Calculated properties

ordered In₀.₇₅Al₀.₂₅N (R3m, #160) (-3% biaxial strain parallel to (10-10)) was studied in GFN1-xTB (tight binding), where its energy relative to the unstrained cell equals 12.47 meV/atom and its mean in-plane stress, positive in tension equals -4.148 GPa.
A freestanding sheet of InS (indium monosulfide) was studied in HSE06@PBE, where its calculated smallest direct gap equals 2.858 eV.
ordered Mg₀.₅Zn₀.₅O (P3m1, #156) was studied in PET-OMat-S (machine-learned potential), where its volume equals 12 Å³/atom.
Cs₂FI (R-3m, #166) (P = 4.5 GPa) was studied in GGA-PBE, where its static dielectric constant equals 6.
SiC (silicon carbide) (I-4m2, #119) (+2% biaxial strain parallel to (001)) was studied in PBE+D3(BJ)-ATM, where its volume equals 11 Å³/atom. Experimentally, unstrained SiC (R3m) has a volume of 10.35 Å³/atom (diffraction).
orthorhombic tin(II) selenide (Pnma, #62) (uniaxial strain ε = +0.5% along [100]) was studied in rev-vdW-DF2, where its lattice constant a equals 11.74 Å, its lattice constant b equals 4.208 Å, its lattice constant c equals 4.426 Å, its density equals 6.006 g/cm³, its mean distance to the nearest neighbour equals 2.780 Å and its shortest distance from Se to its first shell of neighbours equals 2.780 Å. When SnSe (orthorhombic Pnma layered) is measured, a = 11.518, b = 4.162, c = 4.444 Å (295 K, Pnma setting, X-ray diffraction, on the paper's own axes). When unstrained SnSe (orthorhombic, Pnma) is measured, the density is 6.18 g/cm³.
A freestanding sheet of Tl₂O (thallous oxide) was studied in GGA-PBEsol, where its calculated band gap equals 0.7 eV.
Within PBEsol+D3(BJ), portlandite CaH₂O₂ is found to have a calculated band gap of 4.2 eV.